Simulation summary

NaCl-type lithium bromide, based on the r2SCAN crystal structure by r2SCAN with independent particles and r2SCAN's gap -> clamped-ion dielectric permittivity ε(∞) 3.40 [experimental value: electronic permittivity = 3.17]
CaWO4 [I41/a] by PBE+U -> clamped-ion dielectric permittivity ε(∞) 3.73 [experimental value: electronic permittivity = 3.5 (single crystal, along c)]
KVO3 [Pbcm] by HSE06+D3 -> clamped-ion dielectric permittivity ε(∞) 3.03
silver dimolybdate [No. 2], using r2SCAN+D4 cell and atomic positions by r2SCAN -> clamped-ion dielectric permittivity ε(∞) 5.61
zircon-type ZrSiO4 by B3LYP -> clamped-ion dielectric permittivity ε(∞) 3.68 [experimental value: electronic permittivity = 3.84 (zircon, above 10^12 Hz)]
Bi4O3(BO3)2 [No. 14] by BLYP -> clamped-ion dielectric permittivity ε(∞) 5.25
tetragonal BaO2 [I4/mmm] by RPBE -> clamped-ion dielectric permittivity ε(∞) 3.41
diamond cubic silicon, after r2SCAN+rVV10 structural relaxation by r2SCAN -> clamped-ion dielectric permittivity ε(∞) 11.7 [experimental value: electronic permittivity = 11.7 (cubic)]
carobbiite (potassium fluoride) by PBE0 -> clamped-ion dielectric permittivity ε(∞) 1.87 [experimental value: electronic permittivity = 1.85]
zincite (zinc oxide) by B3LYP -> clamped-ion dielectric permittivity ε(∞) 3.78 [experimental value: electronic permittivity = 3.7]
delafossite copper aluminum oxide [No. 166] by HSE06 -> clamped-ion dielectric permittivity ε(∞) 4.56 [experimental value: electronic permittivity = 3.6 (single crystal, along c, refractive index from interference fringes)]
EuWO4 [I41/a], on the r2SCAN structure by r2SCAN with independent particles and HSE06's gap -> clamped-ion dielectric permittivity ε(∞) 5.97 [experimental value: electronic permittivity = 3.24 (scheelite type)]
orthorhombic antimony selenide, using r2SCAN+D4 cell and atomic positions by r2SCAN -> clamped-ion dielectric permittivity ε(∞) 14.5 [experimental value: electronic permittivity = 13.7 (Sb2S3 type, single crystal, in the basal plane, 300 K, infrared reflectivity)]
Na2W2O7 [Cmce], on the r2SCAN+D4 structure by r2SCAN -> clamped-ion dielectric permittivity ε(∞) 3.12
Ag6Mo10O33 [No. 2] by revPBE+D3 (remark: D3 may have made this false) -> clamped-ion dielectric permittivity ε(∞) 5.18
cubic diamond (carbon) by HSE06 -> clamped-ion dielectric permittivity ε(∞) 5.58 [experimental value: electronic permittivity = 5.7 (diamond)]
copper(I) azide [No. 88] by PBEsol -> clamped-ion dielectric permittivity ε(∞) 5.48
lanthanum phosphate [No. 14], using r2SCAN+D4 cell and atomic positions by r2SCAN -> clamped-ion dielectric permittivity ε(∞) 3.35
magnesite (magnesium carbonate), after r2SCAN+rVV10 structural relaxation by r2SCAN -> clamped-ion dielectric permittivity ε(∞) 2.67
α-Bi2O2(SeO3) by r2SCAN -> clamped-ion dielectric permittivity ε(∞) 4.66
β-silicon carbide, based on the r2SCAN crystal structure by PBEsol (remark: on the structure from r²SCAN) -> clamped-ion dielectric permittivity ε(∞) 7.06 [experimental value: electronic permittivity = 6.52]
montebrasite (LiAl(PO4)(OH)) by BLYP -> clamped-ion dielectric permittivity ε(∞) 2.70
ε-FeSi [P213], on the r2SCAN+D4 structure by PBEsol+U (remark: on the structure from r²SCAN+D4) -> clamped-ion dielectric permittivity ε(∞) 40.1 [experimental value: electronic permittivity = 200 (cubic B20, single crystal, FTIR reflectivity)]
lithium triniobate [No. 14] by RPBE -> clamped-ion dielectric permittivity ε(∞) 5.30